According to DFT (r2SCAN), the (11-20) surface of MgScGaO4 (R3m) (8.2 Å film) (remark: doubtful: the cells may differ in a second way, such as a distortion that only some of them made, so their differences needn't come from the stated change) has a surface energy γ of 1.37 J/m^2.
According to DFT (PBEsol), the (10-10) surface of NiZnSn2 (P-3m1) (7.2 Å film) has an E_vac − EF of 4.29 eV.
According to HSE06@PBE, Ga3P2Sb (I-4m2, No. 119) has a calculated largest spacing between adjacent energy levels near the Fermi level of 1.153 eV and a calculated energy gap between occupied and unoccupied states of 1.153 eV. In the lab, Ga3P2Sb (alloy, F-43m) shows a band gap of 1.7 eV (film, spectroscopic ellipsometry).
At the hybrid DFT (HSE06) level, the (11-20) surface of NaBiS2 (R-3m) (8.1 Å film) shows a calculated minimum direct energy gap of 2.700 eV. In experiments on NaBiS2 (alloy, Fm-3m), the band gap is 1.4 eV (nanostructure, optical absorption).
According to PBE+D3, AlGaO3 (R3c, No. 161) (remark: doubtful: it includes the strain energy of another functional's geometry) has an E_f of -2.46 eV per atom.
At the DFT-LDA level, the (11-20) surface of hcp Rh (P63/mmc) (5.5 Å film) shows a D(E) averaged from about 0.2 eV below to about 0.2 eV above EF of 2.130 states/eV per atom.
At the DFT (PBE) level, CoNi4Si10 (C2/m, No. 12) shows a D(E) averaged from about 0.4 eV below to about 0.4 eV above EF of 0.236 states/eV per atom.
According to DFT (r2SCAN), GaPRu2 (P2_1, No. 4) has a volume per atom of 13.7 Å3/atom.
At the DFT (PBE) level, a neutral Sb vacancy in NaSbO3 (Fd-3m) (40-atom cell, from the pure elements) (remark: doubtful) shows a formation enthalpy of 13.00 eV.
According to DFT (PBE), a (101) film of AgAu (t_film ≈ 10 Å, surface ∥ parent {111}_cubic, outermost Ag → Pt) has an average distance from each atom to its closest neighbor of 2.855 Å, a z_max − z_min of the atomic positions of 7.197 Å and a first-neighbor distance from a substitutional site to the film's host atoms of 2.819 Å.
According to PBE+D3(BJ), a sheet of NbS3Se3W2 (Cm, No. 8) (layer count 1) has an average distance from each atom to its closest neighbor of 2.455 Å, a z_max − z_min of the atomic positions of 3.495 Å, an a-axis length of 3.286 Å and a cell length b of 17.04 Å.
At the WC level, HTi (Fm-3m, No. 225) shows a D(E) averaged from about 0.4 eV below to about 0.4 eV above EF of 0.876 states/eV per atom.
According to EAM (force field), CoFe2Ni (Cmcm, No. 63) (remark: doubtful: it relaxed to a cell whose proportions differ from the given one's by over 8%) has a compression modulus of 157 GPa.
At the SevenNet-0+D3(BJ) (machine-learned potential) level, BiSbSe2Te (C2/m, No. 12) shows a Voigt–Reuss–Hill shear modulus of 14.18 GPa and a VRH Young's modulus of 38.43 GPa.
According to DFT (PBEsol), an ordered Ta0.5Nb0.5P(010) slab (Pc, No. 7) (t_film = 4.7 Å) has a surface energy γ of 2.32 J/m^2.
According to HSE06@PBE, a neutral vacant Hf site (VHf) in ordered Hf0.5Zr0.5O2 (P-4m2, No. 115) (periodic cell with 24 atoms) has a calculated largest spacing between adjacent energy levels near the Fermi level of 3.201 eV, a calculated energy gap between occupied and unoccupied states of 1.437 eV, a total spin magnetic moment of the cell of 4 μB and a highest spin magnetic moment among all atomic sites of 0.409 μB.